crystal  space group  case  measured  theory  remark  result
NbP  P-6m2  -  -  PET-OMat-S (machine-learned potential)  -  polycrystalline shear modulus in the Voigt-Reuss-Hill approximation 116.2 GPa; VRH Young's modulus 287.9 GPa; energy difference ΔE with respect to the I41md phase -6.63 meV per atom; ν$_{VRH}$ 0.239; polycrystalline longitudinal sound velocity 7.308 km/s; v$_{t}$ (polycrystal) 4.280 km/s
Li$_{3}$SbTe$_{3}$S  R3m  -  -  DFT (PBEsol)  -  polycrystalline shear modulus in the Voigt-Reuss-Hill approximation 3.69 GPa; VRH Young's modulus 9.28 GPa; elastic modulus C$_{11}$ 10.06 GPa; elastic modulus C$_{12}$ 3.29 GPa; elastic modulus C$_{13}$ 4.84 GPa
RuCoSn$_{8}$  I-4c2  -  -  SevenNet-0 (machine-learned potential)  -  polycrystalline shear modulus in the Voigt-Reuss-Hill approximation 13.28 GPa; VRH Young's modulus 37.32 GPa; elastic modulus C$_{11}$ 90.07 GPa; elastic modulus C$_{12}$ 63.50 GPa; elastic modulus C$_{13}$ 50.22 GPa; elastic modulus C$_{33}$ 83.18 GPa
Ga$_{2}$Al$_{3}$BAs$_{6}$  P3m1  -  -  PET-OMAD-S (machine-learned potential)  -  polycrystalline shear modulus in the Voigt-Reuss-Hill approximation 38.64 GPa; VRH Young's modulus 98.65 GPa; elastic modulus C$_{11}$ 124.3 GPa; elastic modulus C$_{12}$ 52.96 GPa; elastic modulus C$_{13}$ 36.97 GPa; elastic modulus C$_{33}$ 161.0 GPa
TiMoN$_{2}$  P-6m2  -  -  PET-OMat-S (machine-learned potential)  -  polycrystalline shear modulus in the Voigt-Reuss-Hill approximation 158.7 GPa; VRH Young's modulus 403.2 GPa; elastic modulus C$_{11}$ 510.0 GPa; elastic modulus C$_{12}$ 182.3 GPa; elastic modulus C$_{13}$ 173.2 GPa; elastic modulus C$_{33}$ 559.5 GPa
ordered Si$_{0.5}$Ge$_{0.5}$  Imm2  -  -  MACE-MPA-0 (machine-learned potential)  -  polycrystalline shear modulus in the Voigt-Reuss-Hill approximation 44.07 GPa; VRH Young's modulus 111.5 GPa; ν$_{VRH}$ 0.265; empirically estimated Vickers hardness 6.654 GPa; polycrystalline longitudinal sound velocity 5.979 km/s; v$_{t}$ (polycrystal) 3.383 km/s
Cd3PbS4  Pm-3m  -  -  PET-OMAD-S (machine-learned potential)  -  polycrystalline shear modulus in the Voigt-Reuss-Hill approximation 31.25 GPa; VRH Young's modulus 81.18 GPa; ν$_{VRH}$ 0.299; polycrystalline longitudinal sound velocity 4.062 km/s; v$_{t}$ (polycrystal) 2.176 km/s; θ$_{D}$ from the mean sound velocity 261.6 K
CuInTe$_{2}$  P3m1  -  CuInTe2 (chalcopyrite, I-42d): Young's modulus = 64 GPa (ultrasound)  DFT (PBE)  -  polycrystalline shear modulus in the Voigt-Reuss-Hill approximation 16.07 GPa; VRH Young's modulus 42.51 GPa; elastic modulus C$_{11}$ 63.58 GPa; elastic modulus C$_{12}$ 32.75 GPa; elastic modulus C$_{13}$ 21.17 GPa; elastic modulus C$_{33}$ 82.13 GPa
PbS  Fm-3m  on the lattice of PbSe  unstrained PbS (Fm-3m): Young's modulus = 70.2 GPa (300 K, from measured sound speeds, ultrasonic pulse-echo), C12 = 29.8 GPa (300 K), C44 = 24.8 GPa (300 K), Poisson's ratio = 0.276 (isotropic average of measured elastic constants); unstrained PbS (galena, Fm-3m): shear modulus = 31.9 GPa (298 K, isotropic average), C11 = 127 GPa (single crystal, 298 K)  PET-OMAD-S (machine-learned potential)  -  polycrystalline shear modulus in the Voigt-Reuss-Hill approximation 21.62 GPa; VRH Young's modulus 54.35 GPa; elastic modulus C$_{11}$ 87.28 GPa; elastic modulus C$_{12}$ 12.19 GPa; elastic modulus C$_{44}$ 14.69 GPa; ν$_{VRH}$ 0.257
Sn$_{5}$Ge$_{7}$  Cm  -  -  MACE-MPA-0 (machine-learned potential)  -  polycrystalline shear modulus in the Voigt-Reuss-Hill approximation 22.57 GPa; VRH Young's modulus 59.16 GPa
CaSm  R-3m  -  -  MACE-MPA-0 (machine-learned potential)  -  polycrystalline shear modulus in the Voigt-Reuss-Hill approximation 13.66 GPa; VRH Young's modulus 33.83 GPa; elastic modulus C$_{11}$ 48.29 GPa; elastic modulus C$_{12}$ 12.71 GPa; elastic modulus C$_{13}$ 5.68 GPa; elastic modulus C$_{33}$ 49.30 GPa
Sc5GaN6  C2/m  on the lattice of Sc5InN6  -  DFT (PBEsol)  -  polycrystalline shear modulus in the Voigt-Reuss-Hill approximation 121.2 GPa; VRH Young's modulus 295.5 GPa; ν$_{VRH}$ 0.219; polycrystalline longitudinal sound velocity 8.555 km/s; v$_{t}$ (polycrystal) 5.131 km/s
ordered InP$_{0.75}$As$_{0.25}$  Cm  -  -  GFN1-xTB (tight binding)  -  polycrystalline shear modulus in the Voigt-Reuss-Hill approximation 22.11 GPa; VRH Young's modulus 59.43 GPa
Ta$_{2}$V$_{3}$C$_{5}$  P-6m2  -  -  SevenNet-l3i5 (machine-learned potential)  -  polycrystalline shear modulus in the Voigt-Reuss-Hill approximation 126.4 GPa; VRH Young's modulus 328.0 GPa; elastic modulus C$_{11}$ 431.0 GPa; elastic modulus C$_{12}$ 201.0 GPa; elastic modulus C$_{13}$ 123.3 GPa; elastic modulus C$_{33}$ 699.8 GPa
ordered Ga$_{0.5}$Al$_{0.5}$N  P3m1  -  -  DFT (PBE)  -  polycrystalline shear modulus in the Voigt-Reuss-Hill approximation 112.1 GPa; VRH Young's modulus 279.5 GPa; elastic modulus C$_{11}$ 349.0 GPa; elastic modulus C$_{12}$ 119.8 GPa; elastic modulus C$_{13}$ 86.26 GPa
double perovskite Cs2AgSbBr6  Fm-3m  -  -  PET-OMat-S (machine-learned potential)  -  polycrystalline shear modulus in the Voigt-Reuss-Hill approximation 7.48 GPa; VRH Young's modulus 20.21 GPa; elastic modulus C$_{11}$ 31.38 GPa; elastic modulus C$_{12}$ 18.30 GPa; elastic modulus C$_{44}$ 8.18 GPa; ν$_{VRH}$ 0.351
cubic SrHfO$_{3}$  Pm-3m  -  SrHfO3 (orthorhombic perovskite, Pnma): shear modulus = 87.9 GPa (ceramic, 298 K, 91% dense, ultrasonic pulse-echo); SrHfO3 (perovskite, Pnma): Young's modulus = 194 GPa  DFT-LDA  -  polycrystalline shear modulus in the Voigt-Reuss-Hill approximation 109.4 GPa; VRH Young's modulus 274.8 GPa; elastic modulus C$_{11}$ 405.2 GPa; elastic modulus C$_{12}$ 79.29 GPa; elastic modulus C$_{44}$ 83.34 GPa
Mo$_{3}$Cr$_{3}$Ga$_{2}$  R32  -  -  PET-OMat-S (machine-learned potential)  -  polycrystalline shear modulus in the Voigt-Reuss-Hill approximation 98.32 GPa; VRH Young's modulus 256.1 GPa; elastic modulus C$_{11}$ 341.6 GPa; elastic modulus C$_{12}$ 149.4 GPa; elastic modulus C$_{13}$ 155.7 GPa; elastic modulus C$_{33}$ 338.0 GPa
Hf$_{5}$NbN$_{6}$  P2/m  -  -  PET-OMat-S (machine-learned potential)  -  polycrystalline shear modulus in the Voigt-Reuss-Hill approximation 131.1 GPa; VRH Young's modulus 336.0 GPa; ν$_{VRH}$ 0.281; polycrystalline longitudinal sound velocity 5.805 km/s; v$_{t}$ (polycrystal) 3.201 km/s; θ$_{D}$ from the mean sound velocity 469.6 K
Ge3Si7  Cm  -  -  Tersoff (force field)  -  polycrystalline shear modulus in the Voigt-Reuss-Hill approximation 54.28 GPa; VRH Young's modulus 135.8 GPa; ν$_{VRH}$ 0.251; empirically estimated Vickers hardness 8.196 GPa; polycrystalline longitudinal sound velocity 7.015 km/s; v$_{t}$ (polycrystal) 4.047 km/s
ordered W$_{0.5}$Mo$_{0.5}$VO$_{4}$  Cmmm  -  -  PET-OMat-S (machine-learned potential)  doubtful: it relaxed to a cell whose proportions differ from the given one's by over 8%  polycrystalline shear modulus in the Voigt-Reuss-Hill approximation 65.20 GPa; VRH Young's modulus 176.1 GPa
B2 NiAl  Pm-3m  -  shear modulus = 71.5 GPa (polycrystal, 295 K), Young's modulus = 190 GPa, C11 = 204.6 GPa (single crystal), C12 = 143.2 GPa (B2), C44 = 113 GPa (β2 (CsCl type), single crystal, 298 K), Poisson's ratio = 0.31 (CsCl type (B2))  EAM (force field)  -  polycrystalline shear modulus in the Voigt-Reuss-Hill approximation 24.30 GPa; VRH Young's modulus 67.41 GPa; elastic modulus C$_{11}$ 104.2 GPa; elastic modulus C$_{12}$ 97.28 GPa; elastic modulus C$_{44}$ 65.41 GPa; ν$_{VRH}$ 0.387
Pd  Fm-3m  -  shear modulus = 48 GPa (polycrystal, 298 K), Young's modulus = 121 GPa (isotropic mean value), C11 = 234.1 GPa (0 K, low-temperature limit), C12 = 173 GPa (fcc), C44 = 71.37 GPa (single crystal, 293 K, ultrasonic), Poisson's ratio = 0.39 (296 K, annealed)  EAM (force field)  -  polycrystalline shear modulus in the Voigt-Reuss-Hill approximation 49.40 GPa; VRH Young's modulus 136.7 GPa; elastic modulus C$_{11}$ 232.8 GPa; elastic modulus C$_{12}$ 175.8 GPa; elastic modulus C$_{44}$ 71.34 GPa; ν$_{VRH}$ 0.383
HfMnZn  Ama2  -  -  PET-OMat-S (machine-learned potential)  -  polycrystalline shear modulus in the Voigt-Reuss-Hill approximation 54.45 GPa; VRH Young's modulus 143.8 GPa
AgGaSeTe  I2$_{1}$2$_{1}$2$_{1}$  -  -  DFT (PBEsol)  -  polycrystalline shear modulus in the Voigt-Reuss-Hill approximation 17.68 GPa; VRH Young's modulus 47.74 GPa
ordered Mg$_{0.125}$Cd$_{0.25}$Zn$_{0.625}$Te  P3m1  -  -  SevenNet-0 (machine-learned potential)  -  polycrystalline shear modulus in the Voigt-Reuss-Hill approximation 13.01 GPa; VRH Young's modulus 35.20 GPa; elastic modulus C$_{11}$ 57.91 GPa; elastic modulus C$_{12}$ 33.21 GPa; elastic modulus C$_{13}$ 27.23 GPa; elastic modulus C$_{33}$ 68.72 GPa
ordered Zr$_{0.5}$Ti$_{0.5}$CoP  P-4m2  -  -  PET-OMat-S+D3(BJ) (machine-learned potential)  -  polycrystalline shear modulus in the Voigt-Reuss-Hill approximation 104.5 GPa; VRH Young's modulus 264.4 GPa; elastic modulus C$_{11}$ 329.2 GPa; elastic modulus C$_{12}$ 117.7 GPa; elastic modulus C$_{13}$ 113.9 GPa; elastic modulus C$_{33}$ 335.2 GPa
IrNi$_{3}$Si$_{4}$  Pm  -  -  PET-OMat-S (machine-learned potential)  -  polycrystalline shear modulus in the Voigt-Reuss-Hill approximation 74.07 GPa; VRH Young's modulus 194.8 GPa
Lu$_{3}$In$_{2}$P$_{5}$  C2/m  -  -  SevenNet-l3i5 (machine-learned potential)  -  polycrystalline shear modulus in the Voigt-Reuss-Hill approximation 30.59 GPa; VRH Young's modulus 82.33 GPa; ν$_{VRH}$ 0.346; polycrystalline longitudinal sound velocity 4.270 km/s; v$_{t}$ (polycrystal) 2.073 km/s; θ$_{D}$ from the mean sound velocity 250.5 K
ordered Ga$_{0.5}$Al$_{0.5}$P$_{0.5}$Sb$_{0.5}$  Pmm2  -  -  DFT (PBE)  -  polycrystalline shear modulus in the Voigt-Reuss-Hill approximation 37.00 GPa; VRH Young's modulus 91.83 GPa
TlSe-type KInS$_{2}$  -  -  -  MACE-MPA-0 (machine-learned potential)  -  polycrystalline shear modulus in the Voigt-Reuss-Hill approximation 13.82 GPa; VRH Young's modulus 34.68 GPa; elastic modulus C$_{11}$ 40.50 GPa; elastic modulus C$_{12}$ 15.21 GPa; elastic modulus C$_{13}$ 4.22 GPa; elastic modulus C$_{33}$ 90.58 GPa
In$_{4}$PN$_{3}$  P-43m  -  -  MACE-MPA-0 (machine-learned potential)  -  polycrystalline shear modulus in the Voigt-Reuss-Hill approximation 37.30 GPa; VRH Young's modulus 100.3 GPa; elastic modulus C$_{11}$ 138.0 GPa; elastic modulus C$_{12}$ 92.73 GPa; elastic modulus C$_{44}$ 52.13 GPa; ν$_{VRH}$ 0.345